Computed values

According to r2SCAN+rVV10, ZrRa2Te4 (No. 139) has a volume of 39.8 Å³/atom.

According to r2SCAN, Ba2CaTaO6H (No. 8) has a volume of 14.2 Å³/atom.

According to r2SCAN+rVV10, PbBaLi2 (No. 59) has a volume of 28.7 Å³/atom.

According to r2SCAN, Pt3Ga2Al3Si (P3m1) has a volume of 16.9 Å³/atom.

According to r2SCAN+rVV10, ordered Hg0.5Zn0.5S (No. 122) has a volume of 22.2 Å³/atom.

At the vdW-DF3-opt2 level, Mo2NbTl3S6 (No. 189) shows a volume of 21.4 Å³/atom.

According to r2SCAN, dipotassium disilicate (K2Si2O5) (No. 15) has a volume of 14.8 Å³/atom. Experimentally, K2Si2O5 (Cc) has a volume of 15.15 Å³/atom (150 K, diffraction).

At the r2SCAN level, BeTiGe (No. 194) shows a volume of 13.3 Å³/atom.

At the r2SCAN+rVV10 level, RhCs3ClF5 (No. 8) shows a volume of 23.0 Å³/atom.

According to r2SCAN, Pb4Pt3Cs (No. 166) has a volume of 32.4 Å³/atom.

At the r2SCAN level, Sr3O5 (No. 8) shows a volume of 15.1 Å³/atom.

At the r2SCAN level, Ga2BaH2 (No. 164) shows a volume of 17.5 Å³/atom. When it is measured, the volume is 17.40 Å³/atom (diffraction).

At the r2SCAN+rVV10 level, Ba2TlO3F (No. 107) shows a volume of 18.1 Å³/atom.

At the rev-vdW-DF2 level, PdBrF (P3m1) shows a volume of 20.6 Å³/atom.

At the r2SCAN level, potassium tetrachloroiodate(III) (KICl4) (No. 140) shows a volume of 32.0 Å³/atom. Measurements on KICl4 (P21/c) find a volume of 32.35 Å³/atom (diffraction).

According to optB86b-vdW, Au2Sr3O4Cl2 (No. 139) has a volume of 17.8 Å³/atom.